Calculated properties

## CaMg₇O₂F₁₂ [Pm, monoclinic]
SevenNet-0 (machine-learned potential) results
V/N: 11.4 Å³/atom

## CsAlSO [Imma, orthorhombic]
DFT-LDA results
V/N: 23.2 Å³/atom

## orthorhombic Ag₃Sn
PET-OMat-S (machine-learned potential) results
V/N: 19.5 Å³/atom
expt.: volume = 18.49 Å³/atom (diffraction)

## Ba₄ZrTi₃O₁₂ [Im3̄m, cubic]
PET-MAD-S 1.6+D3(BJ) (machine-learned potential) results
V/N: 13.1 Å³/atom

## In₆AsSb₅ [Cm, monoclinic]
r²SCAN results
V/N: 34.1 Å³/atom

## SnSi₄C₅ [R3m, rhombohedral]
GGA-PBE results
V/N: 11.6 Å³/atom

## PNbO₄ [Pna2₁, orthorhombic]
GGA-PBEsol results
V/N: 13.0 Å³/atom

## In₈As₃PSb₄ [P3m1, trigonal]
GGA-PBEsol results
V/N: 31.0 Å³/atom

## SnPb₂Si [P3m1, trigonal]
WC results
V/N: 34.3 Å³/atom

## LiNbO3-type LiTaO₃
r²SCAN results
V/N: 10.5 Å³/atom
expt.: volume = 10.56 Å³/atom (diffraction)

## ZrTiO₄ [I4₁/a, tetragonal]
SevenNet-l3i5 (machine-learned potential) results
V/N: 11.1 Å³/atom

## W2MoSi6 [C2/m]
PET-MAD-S 1.6 (machine-learned potential) results
V/N: 13.3 Å³/atom

## SnGeSTe [Cm, monoclinic]
PET-OMat-S (machine-learned potential) results
V/N: 27.3 Å³/atom

## MgIn2S4 [Fd-3m]
PBEsol+D3(BJ) results
V/N: 21.6 Å³/atom
expt.: volume = 21.80 Å³/atom (diffraction)

## WS₂ [P6₃/mmc, hexagonal]
PBE+D3(BJ) results
V/N: 17.4 Å³/atom
expt.: volume = 17.68 Å³/atom (diffraction)

## Cd5Se2Te3 [Cm]
PET-OMAD-S+D3(BJ) (machine-learned potential) results
V/N: 30.5 Å³/atom

## Cs₆Y₂ScAs₃Se₃ [P6̄2m, hexagonal]
PET-OMAD-S (machine-learned potential) results
V/N: 42.5 Å³/atom

## Zr₂CSi [Pmc2₁, orthorhombic]
r²SCAN results
V/N: 14.7 Å³/atom

## AgPb₃ [Fm3̄m, cubic]
rSCAN results
V/N: 27.7 Å³/atom

## YbGePI [R3m, rhombohedral]
rev-vdW-DF2 results
V/N: 26.6 Å³/atom

## HfSi2N4 [Pm]
GGA-PBE results
V/N: 12.5 Å³/atom

## InGaPAs [I2₁2₁2₁, orthorhombic]
r²SCAN results
V/N: 24.1 Å³/atom

## Ti₃Co₂Si₃ [Cmcm, orthorhombic]
r²SCAN results
V/N: 13.4 Å³/atom

## Si₃C₂Ge [Imm2, orthorhombic]
MACE-MPA-0 (machine-learned potential) results
V/N: 13.3 Å³/atom

## tetragonal SrTiO₃ [I4/mcm, tetragonal]
r²SCAN results
V/N: 12.0 Å³/atom
expt.: volume = 11.84 Å³/atom (diffraction)

## Rb₈Se₃S [Pm3̄m, cubic]
GGA-PBE results
V/N: 43.4 Å³/atom

## Cs₄BiNbBr₄Cl₈ [C2/m, monoclinic]
GGA-PBE results
V/N: 39.0 Å³/atom

## SbNbO₄ [Pmn2₁, orthorhombic]
PBE+D3(BJ) results
V/N: 15.3 Å³/atom
expt.: SbNbO4 (Pna21): volume = 13.47 Å³/atom (diffraction)

## calcite CaCO₃
r²SCAN results
V/N: 12.3 Å³/atom
expt.: volume = 12.27 Å³/atom (diffraction)

## HgAlInSe₄ [C2, monoclinic]
PW91 results
V/N: 29.0 Å³/atom

## BiSb₃Se₂Te₄ [Pm, monoclinic]
PBE+D3(BJ) results
V/N: 30.3 Å³/atom

## antiperovskite Ca₃PbO
PBE+D3(BJ) results
V/N: 22.2 Å³/atom
expt.: volume = 22.77 Å³/atom (diffraction)